crystal  space group  case  functional  remark  result  experimental value
Sr2Cu3Al  Cm  -  N12  -  volume 21.4 Å³ per atom  -
Mg4IrRhSn2  P-6m2  -  GGA-PBEsol  -  volume 19.0 Å³ per atom  -
aluminum antimonate (AlSbO4)  P2/c  -  HSE  -  calculated band gap 4.31 eV  -
orthorhombic copper germanium selenide  -  biaxially strained by -1% in the (010) plane  GGA-PBEsol  without LO-TO splitting  highest zone-center phonon frequency 265 cm⁻¹  -
TiZrIn  I4mm  -  GGA-PBEsol  doubtful: the cell is unstable against strain in DFT  elastic constant C11 101.7 GPa; elastic constant C12 133.9 GPa; elastic constant C13 99.21 GPa; elastic constant C33 125.1 GPa; elastic constant C44 98.07 GPa  -
Pd2AgAu  P2/m  -  HSE  -  density of states within about 0.4 eV of the Fermi level 0.396 states/eV per atom; highest zone-centre vibration of the computed cell 196.0 cm⁻¹  -
MgCd2ZnSe4  R3m  -  r²SCAN+D4  -  lowest optical phonon at the zone centre (negative if imaginary) 27.50 cm⁻¹; mean electronic relative permittivity 5.869; long-wavelength refractive index (mean over directions) 2.422  -
KZn4P3  R-3m  -  WC  -  calculated band gap 0.30 eV  -
Cs3TlIn2O6  C2/m  -  GGA-PBEsol  -  bulk modulus 88 GPa  -
MgY2GeO6  R-3  -  GGA-PBEsol  -  bulk modulus 137 GPa  -
Pt2AgZn  Pmmm  -  SCAN  -  volume 14.9 Å³ per atom  -
Pt3Ag  P-6m2  -  HISS  -  volume 15.5 Å³ per atom  Pt3Ag (Pm-3m): volume 14.83 Å³/atom (diffraction)
SrHfF6  Fm-3m  starting from the R-3 structure  r²SCAN  -  energy relative to the Fm-3m structure 0.00 meV/atom  -
NaIrTe2  P63/mmc  -  vdW-DF3-opt2  -  mean electron effective mass 0.21 electron masses  -
La3YO  Pm-3m  pressurized to 2 GPa  AM05  without LO-TO splitting  highest zone-center phonon frequency 310 cm⁻¹  -
copper selenophosphate (Cu3PSe4)  P-43m  biaxially strained by +1% in the (001) plane  DFT-LDA  -  density of states within about 0.2 eV of the Fermi level 0.378 states/eV per atom  -
MgZn2S2Te  P3m1  constrained to the CdZn2S2Te lattice  HISS  -  calculated smallest direct gap 1.752 eV  -
SnCoGe  F-43m  -  GGA-PBEsol  -  Poisson's ratio (Hill average) 0.366; longitudinal speed of sound in a polycrystal 4.524 km/s; transverse speed of sound in a polycrystal 2.077 km/s; elastic Debye temperature 271.7 K  -
ScZrZn6  P-6m2  -  MACE-MPA-0 (machine-learned potential)  -  elastic constant C44 42.73 GPa; Poisson's ratio (Hill average) 0.330  -
CaVZnF6  P312  constrained to the SrVZnF6 lattice  HSE  without LO-TO splitting  highest zone-center phonon frequency 395 cm⁻¹  -
Ti2Sn  P63/mmc  -  GGA-PBEsol  -  volume 17.7 Å³ per atom  volume 17.81 Å³/atom (diffraction)
Zr2VB4  Immm  constrained to the Ta2VB4 lattice  SOGGA  -  density of states within about 0.2 eV of the Fermi level 0.354 states/eV per atom  -
ordered Al0.5In0.5P  Cm  -  DFT-LDA  -  volume 22.2 Å³ per atom  -
KTiO3  C2/m  constrained to the KHfO3 lattice  vdW-DF-cx  -  calculated band gap 1.52 eV  -
lithium peroxide (LiO)  C2/m  -  GW (G₀W₀@r²SCAN)  -  calculated band gap 6.42 eV  LiO (P63/mmc): optical gap 3.0 eV (powder, 295 K, UV/Vis diffuse reflectance)
InGaAl2Sb2As2  Cm  -  r²SCAN  -  volume 27.2 Å³ per atom  -
cotunnite-type magnesium hydride  -  -  r²SCAN  -  shear modulus (Hill average) 28.42 GPa; Young's modulus (Hill average) 74.37 GPa; Poisson's ratio (Hill average) 0.309; longitudinal speed of sound in a polycrystal 7.542 km/s; transverse speed of sound in a polycrystal 3.968 km/s  -
ScTaO4  I41md  -  GGA-PBEsol  -  static dielectric constant 40.7  -
Zn2LaCu  F-43m  -  DFT-LDA  -  calculated band gap 0.00 eV  -
NaOsF6  R-3  -  HSE  -  lowest optical phonon at the zone centre (negative if imaginary) -80.85 cm⁻¹  -
BeHgCdSe3  Imm2  -  GGA-PBEsol  -  hole mass (harmonic mean over directions) 0.135 m_e; shear modulus (Hill average) 20.44 GPa; Young's modulus (Hill average) 54.97 GPa; Poisson's ratio (Hill average) 0.345; longitudinal speed of sound in a polycrystal 3.665 km/s  -
GaAsS4  I-4  at 1.5 GPa  HSE  -  calculated band gap 2.68 eV  -